Calculations on wolframite-type MoMnO₄ with harmonic phonons (r2SCAN+U, with PBEsol+U's Born charges) yield a lowest optical phonon at Γ (negative if imaginary) by r2SCAN+U of 99 cm⁻¹, a highest phonon at Γ without the LO shift by r2SCAN+U of 831 cm⁻¹, a lowest phonon among the waves that double the cell (negative if imaginary) by r2SCAN+U of 23 cm⁻¹, a most imaginary phonon (negative, or 0 if there is none) by r2SCAN+U of 0 cm⁻¹, a top of the phonon spectrum by r2SCAN+U of 858 cm⁻¹ and a mean phonon frequency by r2SCAN+U of 373 cm⁻¹. Measurements on MoMnO4 (C2/m) find a highest zone-centre phonon of 944 cm⁻¹ (powder, Raman spectroscopy).
Calculations on RhGeS (P2₁/c) with r²SCAN yield a density of 6.97 g/cm³, an energy above competing phases of 35 meV/atom and a cohesive energy of 4.65 eV/atom.
With r²SCAN, we obtain for the (113) surface of HfW7 (P4/mmm) a work function of 4.37 eV.
With r2SCAN+rVV10, we obtain for SiSe₂ (P2₁/c) a bulk modulus of 15 GPa.
Calculations on intermetallic CuZnGa₄ (P4/mmm) with r²SCAN yield a magnetic moment of 0.00 μB per atom.
With HSE, we obtain for CuBiP₂Se₆ (P3̄1c) a calculated band gap of 1.69 eV. Measurements on CuBiP2Se6 (P-31c) find a band gap of 1.2 eV (powder, 295 K, diffuse reflectance).
Calculations on Ga₄BiAs₃ (gallium bismuth arsenide) (P4̄3m) with r2SCAN+rVV10 yield a width of the hyperbolic range of photon energy of 0.00 eV, a chroma C* of 1, a lightness L* of 69, a redness a* of 1, a yellowness b* of -1 and a share of sunlight that a flat surface absorbs of 61 %.
With r2SCAN+U, we obtain for Ni₃Fe₂(SeO₃)₆·2H₂O (P1̄) a density of 4.23 g/cm³ and an energy above competing phases of -7 meV/atom.
With strained cells' stresses (r2SCAN+U), we obtain for K₂TiO₃ (potassium titanium oxide) (Cmcm) a longitudinal modulus, as AMSET was given it of 98 GPa.
With r²SCAN, we obtain for full-Heusler GaFeCo₂ a calculated band gap of 0.00 eV. As measured, GaFeCo2 (Fm-3m) has a band gap of 0 eV (metallic, no gap).
With G0W0 from r2SCAN, we obtain for ordered Ga₀.₅Al₀.₅N (Pmc2₁) a calculated excess of the least direct gap over the band gap by G0W0, before the exciton of 0.00 eV.
With strained cells' stresses (r2SCAN+rVV10), we obtain for ordered Mg₀.₂₅Cd₀.₇₅Te (Amm2) a longitudinal modulus, as AMSET was given it of 59 GPa.